DFT results

Within PET-OMat-S (machine-learned potential), CaSn2Sb2 [P-3m1] is found to have a lowest zone-center optical phonon frequency (negative if imaginary) of 52.70 1/cm.

brucite (MgH2O2) was studied in PBE+D3(BJ), where its cell parameter a equals 3.153 Å, its lattice constant c equals 4.584 Å, its density ρ equals 2.454 g/cm3, its mean distance to the closest neighbouring atom equals 1.191 Å, its shortest H–neighbor distance in the first coordination shell equals 0.965 Å and its maximum first-shell bond length around hydrogen equals 0.965 Å. As measured, MgH2O2 (P-3m1) has a = 3.147, c = 4.769 Å (brucite) and a density of 2.39 g/cm³ (brucite, from specific gravity).

Within DFT (PBEsol), tetragonal ordered Cd0.5Zn0.5S [P-4m2] (remark: without LO-TO splitting) is found to have a highest phonon wavenumber at q = 0 (without LO–TO splitting) of 307 1/cm.

tetragonal LaIrSi3 [I4mm] (ε_biax = +2% in the (001) plane, all other strains zero) was studied in DFT (PBE), where its calculated band gap E_g equals 0.00 eV. Measurements on unstrained LaIrSi3 (I4mm) find a band gap of 0 eV (a metal, no gap).

Within DFT (r2SCAN), alpha-Zr [P63/mmc] (uniaxial strain ∥ [11-20]: -1.2%) is found to have a density of states N(E) averaged over approximately E_F ± 0.2 eV of 0.854 states/eV per atom, an intraband plasma frequency ω_p (isotropic average) of 4.032 eV, a ρ_0λ averaged over transport directions of 14.49 10⁻¹⁶ Ω m², a ΔE vs. the undeformed cell of 0.990 meV/atom and a stress along the uniaxial loading direction (positive for tension) of -1.384 GPa.

Within EAM (force field), beta1-Cu3Al [Fm-3m] (remark: without LO-TO splitting) is found to have a highest phonon wavenumber at q = 0 (without LO–TO splitting) of 391 1/cm.

Within DFT (PBEsol), Ruddlesden-Popper Ba2SnO4 [I4/mmm] (under 1.5 GPa) is found to have a cell parameter a of 4.134 Å, a lattice constant c of 13.11 Å, a density ρ of 6.779 g/cm3, a mean distance to the closest neighbouring atom of 2.211 Å, a shortest Sn–neighbor distance in the first coordination shell of 2.067 Å and a maximum first-shell bond length around tin of 2.069 Å. Experimentally, Ba2SnO4 (I4/mmm) has a density of 6.4 g/cm³ (nanostructure, experimental, nanocrystalline powder, hydrostatic in toluene). Experimentally, Ba2SnO4 (I4/mmm) at ambient pressure has a = 4.143 Å (neutron powder diffraction).

Within DFT (PBEsol), purple plague (AuAl2) (ε_biax = +2% in the (001) plane, all other strains zero) is found to have a density of states N(E) averaged over approximately E_F ± 0.2 eV of 0.309 states/eV per atom, an average band velocity magnitude at E_F of 10.76 10⁵ m/s, an intraband plasma frequency ω_p (isotropic average) of 7.527 eV, an in-plane Drude plasma frequency of 7.596 eV, a free-carrier plasma energy in the c direction of 7.385 eV and a ρ_0λ averaged over transport directions of 10.36 10⁻¹⁶ Ω m².

pyrite-type RuS2 [Pa-3] was studied in DFT (PBE), where its V/N equals 15.0 A^3/atom. Experiment gives it a volume of 14.72 Å³/atom (diffraction).

α-Sn was studied in WC, where its density of states N(E) averaged over approximately E_F ± 0.2 eV equals 0.080 states/eV per atom.

Within DFT (PBEsol), tetragonal ordered W0.5Mo0.5Si2 [P4/mmm] is found to have a density of states N(E) averaged over approximately E_F ± 0.2 eV of 0.086 states/eV per atom, an arithmetic mean of the Voigt and Reuss shear moduli of 193.4 GPa, an E_VRH of 451.7 GPa, a single-crystal elastic constant C11 of 425.9 GPa, a single-crystal elastic constant C12 of 127.7 GPa and a single-crystal elastic constant C13 of 98.32 GPa.

Within revPBE, NbSiC [P4/nmm] is found to have a density of states N(E) averaged over approximately E_F ± 0.2 eV of 0.486 states/eV per atom.

O3-NaScO2 [R-3m] (-1% biaxial strain in the (0001) plane) was studied in DFT (PBEsol), where its perpendicular strain ε_⊥ along the (0001) normal equals 0.463 %.

tetragonal PdS [P42/mmc] was studied in PET-OMAD-S (machine-learned potential) (remark: without LO-TO splitting), where its highest phonon wavenumber at q = 0 (without LO–TO splitting) equals 412 1/cm. As measured, PdS (tetragonal PdS, P42/m) has a highest zone-centre phonon of 400.1 cm⁻¹ (ceramic, 10 K, Raman scattering).

O3-NaRhO2 was studied in PET-OMAD-S (machine-learned potential) (remark: without LO-TO splitting), where its highest phonon wavenumber at q = 0 (without LO–TO splitting) equals 512 1/cm.

Within DFT (PBEsol), cubic TiBr2 [Fm-3m] is found to have a calculated band gap E_g of 0.74 eV.

orthorhombic VNbCN [Pmm2] was studied in MACE-MPA-0 (machine-learned potential), where its arithmetic mean of the Voigt and Reuss shear moduli equals 113.0 GPa, its E_VRH equals 304.7 GPa, its Hill-averaged Poisson ratio equals 0.349, its longitudinal wave speed c_L in a polycrystal equals 8.392 km s⁻¹, its transverse wave speed c_T in a polycrystalline solid equals 4.045 km s⁻¹ and its Debye characteristic temperature from elastic data equals 624.0 K.

tetragonal TiCuAl2 [P4/mmm] was studied in EAM (force field) (remark: doubtful: it relaxed to a cell whose proportions differ from the given one's by over 8%), where its bulk modulus equals 78 GPa.

cubic Ti3CdN [Pm-3m] was studied in PET-OMat-S (machine-learned potential), where its longitudinal wave speed c_L in a polycrystal equals 6.268 km s⁻¹, its transverse wave speed c_T in a polycrystalline solid equals 3.364 km s⁻¹ and its Debye characteristic temperature from elastic data equals 456.7 K.

B2 CsBr (under 8 GPa) was studied in PET-OMAD-S (machine-learned potential), where its arithmetic mean of the Voigt and Reuss shear moduli equals 23.41 GPa, its E_VRH equals 61.03 GPa, its single-crystal elastic constant C11 equals 68.65 GPa, its single-crystal elastic constant C12 equals 43.27 GPa, its single-crystal elastic constant C44 equals 35.25 GPa and its Hill-averaged Poisson ratio equals 0.303. In experiments on CsBr (CsCl structure, Pm-3m) at ambient pressure, the Young's modulus is 22.39 GPa (polycrystal, 298 K, Voigt-Reuss-Hill average of single-crystal constants, from single-crystal elastic constants) and the Poisson's ratio is 0.266 (polycrystal, 298 K, Voigt-Reuss-Hill average of single-crystal constants, from single-crystal elastic constants). In experiments on CsBr (CsCl type, Pm-3m) at ambient pressure, the C44 is 7.5 GPa (single crystal, 298 K). In experiments on CsBr (Pm-3m) at ambient pressure, the shear modulus is 8.9 GPa (298 K, Hill average of single-crystal elastic constants, ultrasonic) and the C12 is 7.8 GPa (300 K). In experiments on CsBr (cesium chloride, Pm-3m) at ambient pressure, the C11 is 31 GPa (single crystal).

TaWCo6 [P-6m2] was studied in EAM (force field), where its single-crystal elastic constant C11 equals 127.9 GPa, its single-crystal elastic constant C12 equals 388.0 GPa, its single-crystal elastic constant C13 equals 144.2 GPa, its single-crystal elastic constant C33 equals 355.1 GPa and its single-crystal elastic constant C44 equals 47.18 GPa.

Within revPBE, hexagonal ScP2 [P6/mmm] is found to have an E_form of -0.48 eV atom⁻¹.

AlAs (under biaxial strain of +0.75% in the (110) plane) was studied in DFT (PBEsol), where its density ρ equals 3.657 g/cm3, its mean distance to the closest neighbouring atom equals 2.464 Å, its shortest As–neighbor distance in the first coordination shell equals 2.464 Å, its maximum first-shell bond length around arsenic equals 2.472 Å and its perpendicular strain ε_⊥ along the (110) normal equals -0.460 %. In the lab, unstrained AlAs (cubic, F-43m) shows a density of 3.731 g/cm³ (single crystal).

Within SCAN, trigonal NbVSi [P3m1] is found to have an E_form of 0.04 eV atom⁻¹.